{"formula": "CoNiSi4", "sg": "I41/amd", "case": "(110) surface, film thickness 3.8 Å", "xc": "r2SCAN", "remark": "doubtful: it includes the strain energy of another functional's geometry", "surface energy per unit area [J m-2]": 1.69}
{"formula": "ordered Cu2Sb0.5As0.5", "sg": "P4mm", "xc": "PBE", "cell length a [Å]": 3.939, "cell parameter along the c axis [Å]": 6.043}
{"formula": "ordered ScAl0.5Ga0.5O3", "sg": "R3", "xc": "MACE-MPA-0 (machine-learned potential)", "arithmetic mean of the Voigt and Reuss shear moduli [GPa]": 87.39, "Young's modulus E in the Hill approximation [GPa]": 224.7, "ω_max(Γ) of the simulation cell [cm^-1]": 654.9, "enthalpy of mixing ΔH_mix from the R3c end members ScAlO3 and ScGaO3 [meV/atom]": 4.036, "Poisson's ratio (Voigt–Reuss–Hill average)": 0.286, "polycrystalline longitudinal elastic wave velocity vl [km/s]": 8.075}
{"formula": "AgO", "sg": "P42/mmc", "case": "neutral O vacancy, 32-atom supercell, O-rich conditions", "xc": "PBE+D4", "remark": "doubtful: it includes the strain energy of another functional's geometry", "E_form [eV]": 0.62}
{"formula": "As2HgNaSb2Sc3", "sg": "Cmm2", "xc": "vdW-DF-C09", "remark": "doubtful: the gap is so narrow that the bands may be inverted", "conduction-band effective mass [m_0]": 0.14}
{"formula": "InGaN2", "sg": "Cm", "xc": "PBE", "cell length a [Å]": 12.59, "b lattice parameter [Å]": 3.386, "cell parameter along the c axis [Å]": 8.048, "ρ [g/cm³]": 6.391, "average nearest-neighbor distance ⟨dNN⟩ [Å]": 2.019, "∠(a, c) of the conventional cell [deg]": 104.9}
{"formula": "ZrO2", "sg": "P42/nmc", "case": "(100) surface, 7.2 Å film", "experiment": "bulk ZrO2 (tetragonal, P42/nmc): band gap = 5.8 eV", "xc": "PBEsol", "theoretical band gap Eg [eV]": 3.41}
{"formula": "NbW", "sg": "Cmmm", "case": "(010) surface, film thickness 9.0 Å", "xc": "LDA", "average nearest-neighbor distance ⟨dNN⟩ [Å]": 2.701, "film thickness (nucleus to nucleus) [Å]": 6.792, "separation of the closest pair of atoms [Å]": 2.641}
{"formula": "NiSi", "case": "(001) film, around 11 Å in thickness", "xc": "LDA", "workfunction [eV]": 4.43}
{"formula": "beta-TeO2", "sg": "Pbca", "experiment": "optical gap = 3.7 eV (optical absorption)", "xc": "PBEsol+D3(BJ)", "theoretical band gap Eg [eV]": 1.92}
{"formula": "tetragonal CsO2", "experiment": "formation enthalpy = -286.2 kJ/mol (single crystal, 298 K)", "xc": "r2SCAN", "remark": "doubtful: it includes the strain energy of another functional's geometry", "formation energy [eV per atom]": -0.84}
{"formula": "CdCl2", "sg": "R-3m", "experiment": "volume = 24.94 Å³/atom (diffraction)", "xc": "PBE+D3(BJ)", "cell volume per atom [Å3/atom]": 25.2}
{"formula": "ordered Cd0.5Zn0.5O", "sg": "P3m1", "case": "Bi substitutional on Cd, substituted fraction x = 1/9", "xc": "PET-OMat-S (machine-learned potential)", "ΔE_sub [eV]": 0.36}
{"formula": "alpha-OSn", "sg": "P4/nmm", "case": "sheet, 2-layer", "experiment": "OSn (P4/nmm): ionisation energy = 4.65 eV (film, p-type, measured in air, photoelectron spectroscopy in air)", "xc": "LDA", "IP [eV]": 4.77}
{"formula": "AlTi", "sg": "P-6m2", "case": "(11-20) surface, film thickness 8.5 Å", "xc": "r2SCAN", "workfunction [eV]": 3.41}
{"formula": "Ag4La3Li", "sg": "Im-3m", "xc": "PET-OMAD-S (machine-learned potential)", "remark": "doubtful: the cell and its end members may not have kept one structure", "enthalpy of mixing ΔH_mix from the Pm-3m end members LiAg and LaAg [meV/atom]": 58.84}
{"formula": "Ni3In2Bi2", "sg": "C2/m", "case": "(110) surface, 4.0 Å film", "xc": "MACE-MPA-0 (machine-learned potential)", "surface energy per unit area [J m-2]": 0.65}
{"formula": "ordered In0.75Ga0.25Se", "sg": "Pm", "xc": "PET-OMat-S+D3(BJ) (machine-learned potential)", "cell volume per atom [Å3/atom]": 28.0}
{"formula": "CoCuAl", "sg": "F-43m", "case": "(110) surface, 5.8 Å film", "xc": "r2SCAN", "net magnetic moment μ [Bohr magnetons per atom]": 0.49}
{"formula": "Bi3Cl3Cs4", "sg": "Cm", "xc": "SCAN", "remark": "doubtful", "electronic density of states near the Fermi level (within about 0.4 eV) [states/eV per atom]": 0.552}
{"formula": "In2GaP3", "sg": "Imm2", "case": "(100) surface, 4.0 Å film", "xc": "LDA", "IP [eV]": 5.57}
{"formula": "SSeSn", "sg": "P3m1", "case": "sheet, 4-layer", "xc": "PBE+D3", "conduction band minimum below the vacuum level [eV]": 5.56}
{"formula": "WTiN2", "sg": "P-3m1", "case": "(11-20) surface, 8.6 Å film", "xc": "PBE", "electronic density of states near the Fermi level (within about 0.2 eV) [states/eV per atom]": 0.455}
{"formula": "CdO", "sg": "F-43m", "case": "(110) surface, film thickness 10.9 Å", "xc": "PBE", "IP [eV]": 5.68}